Calculated properties

1. tetragonal IMgRb₂Sb (space group P4/nmm, tetragonal): optB86b-vdW ΔH_f -1.0 eV/atom
2. orthorhombic FeK₂O₃ (space group Cmcm, orthorhombic): PET-OMat, harmonic (on a structure that the potential relaxed and DFT didn't) wavenumber of the lowest-lying q = 0 optical phonon computed with an ML potential (negative for an unstable mode) -157 1/cm, MLIP highest zone-center phonon frequency without the non-analytical correction 605 1/cm, lowest vibrational wavenumber among modes that double the unit cell (machine-learned force field, negative when imaginary) -164 1/cm, most negative phonon frequency (MLIP, 0 if no imaginary modes) -164 1/cm, upper limit of the phonon spectrum predicted by an ML potential 605 1/cm
3. tetragonal Ge₂O₇Sr₃ (space group I4/mmm, tetragonal), NM calculation: DFT (r2SCAN) bulk modulus K 152 GPa
4. MoNi6Rh2 (space group P-31m): DFT (PBE) ρ 9.82 g cm⁻³, cohesive energy E_c 5.12 eV/atom, density of states at the Fermi level 1.54 per eV per atom
5. tetragonal F₂OV (space group I4₁, tetragonal): r2SCAN+U maximum local magnetic moment 0.79 Bohr magnetons, μ_0M_s 0.18 T, energy change from FM to the most stable non-FM ordering 1 meV per magnetic atom
6. orthorhombic AlAsBeTe (space group Pca2₁, orthorhombic): r2SCAN+rVV10 ρ 4.39 g cm⁻³, energy above the convex hull of competing phases 23 meV per atom, cohesive energy E_c 3.81 eV/atom
7. orthorhombic AgRbS (space group Cmcm, orthorhombic): DFT (PBE) ρ 3.16 g cm⁻³, energy above the convex hull of competing phases -87 meV per atom, cohesive energy E_c 2.83 eV/atom
8. tetragonal La₃Se₃Sn (space group I4/mmm, tetragonal): r2SCAN+rVV10 cell volume per atom 28 Å3/atom
9. Hg3ZnSe4 (space group I-42m): r2SCAN+rVV10 bulk modulus K 55 GPa
10. orthorhombic ClOV (space group Pmmn, orthorhombic): DFT (r2SCAN) maximum local magnetic moment 1.49 Bohr magnetons, μ_0M_s 0.00 T, energy change from FM to the most stable non-FM ordering -17 meV per magnetic atom [lab value: ordered moment = 1.3 μB (for V, roughly, at 2 K, by neutron diffraction, on a powder)]
11. hexagonal Li₆S₂Se (space group P6̄2m, hexagonal): DFT (PBE) magnetic moment per atom 0.0 Bohr magnetons per atom
12. Cs2CdBr2Cl2 (space group I4/mmm): r2SCAN+rVV10 calculated band gap 3.4 eV